Task: estimate the HSE06 result for orthorhombic MgY2Ni2 (space group Immm) (at a pressure of 1.5 GPa).
Answer: mean atomic volume 19.5 Å3/atom

Task: estimate the HSE06 result for AlIn3N2PAs (space group P1).
Answer: mean atomic volume 18.9 Å3/atom

Task: estimate the PBEsol result for AlBN2 (space group P-4m2) (-1% biaxial strain in the (001) plane).
Answer: mean atomic volume 7.9 Å3/atom

Task: estimate the PET-OMAD-S (machine-learned potential) result for hexagonal In2GaAlO6 (space group P-6m2).
Answer: mean atomic volume 11.3 Å3/atom

Task: estimate the HSE06 result for monoclinic VReSb4 (space group Cm).
Answer: mean atomic volume 20.3 Å3/atom

Task: estimate the r²SCAN+D4+SOC result for α-As2Te3 (space group C2/m) (+2% biaxial strain in the (001) plane).
Answer: mean atomic volume 30.2 Å3/atom
In the lab, unstrained As2Te3 (C2/m) shows a volume of 28.35 Å³/atom (300 K, diffraction).

Task: estimate the PET-OMAD-S (machine-learned potential) result for monoclinic Sc2Te3 (space group C2/c).
Answer: mean atomic volume 28.6 Å3/atom
In the lab, Sc2Te3 (Fddd) shows a volume of 29.41 Å³/atom (298 K, diffraction).

Task: estimate the MACE-MPA-0 (machine-learned potential) result for tetragonal ZnCdO2 (space group P4/mmm) (+2.4% uniaxial strain parallel to [001]).
Answer: mean atomic volume 12.1 Å3/atom

Q: What does PBEsol give for monoclinic CaMgSe2 (space group C2/m)?
A: The mean atomic volume is 27.5 Å3/atom.

Q: What does optPBE-vdW give for rhombohedral Ga3AlN4 (space group R3m)?
A: The mean atomic volume is 11.6 Å3/atom.

Q: What does r2SCAN give for NbWIr6 (space group P-6m2)?
A: The mean atomic volume is 14.6 Å3/atom.

Task: estimate the HSE12s+SOC result for tetragonal Mo2Ag2Cu (space group I4mm) (at a pressure of 4 GPa).
Answer: mean atomic volume 14.9 Å3/atom

Q: What does BEEF-vdW give for tetragonal Rb2MoCl4Br2 (space group I4/mmm)?
A: The mean atomic volume is 32.5 Å3/atom.

Q: What does WC give for hexagonal KGaSn (space group P63/mmc)?
A: The mean atomic volume is 32.9 Å3/atom.

Q: What does rev-vdW-DF2 give for monoclinic RuAl (space group P2/m)?
A: The mean atomic volume is 13.9 Å3/atom.
As measured, RuAl (Pm-3m) has a volume of 13.39 Å³/atom (diffraction).

Q: What does r2SCAN give for tetragonal TiTaGe (space group P4/nmm)?
A: The mean atomic volume is 16.1 Å3/atom.

Q: What does HSE06 give for CuHg2InSe4 (space group I-4) (+0.5% biaxial strain in the (001) plane)?
A: The mean atomic volume is 27.1 Å3/atom.

Task: estimate the HSE12s result for orthorhombic VCrB2 (space group Amm2) (at a pressure of 2.5 GPa).
Answer: mean atomic volume 8.3 Å3/atom

Q: What does r2SCAN give for monoclinic YScAg4 (space group C2/m)?
A: The mean atomic volume is 19.9 Å3/atom.

Q: What does PET-OMat-S (machine-learned potential) give for ZnZr2N (space group R3m)?
A: The mean atomic volume is 16.5 Å3/atom.

Task: estimate the LDA result for hexagonal MgNb2B6 (space group P6/mmm).
Answer: mean atomic volume 8.9 Å3/atom

Q: What does OFR2 give for A15 Nb3Ir?
A: The mean atomic volume is 16.8 Å3/atom.
Measurements on it find a volume of 16.92 Å³/atom (diffraction).

Q: What does r²SCAN+rVV10 give for tetragonal V2Cr3 (space group I4/mmm) (under biaxial strain of -1% in the (110) plane)?
A: The mean atomic volume is 11.8 Å3/atom.

Q: What does r2SCAN give for monoclinic Li2Ag2SeS (space group Pm)?
A: The mean atomic volume is 18.9 Å3/atom.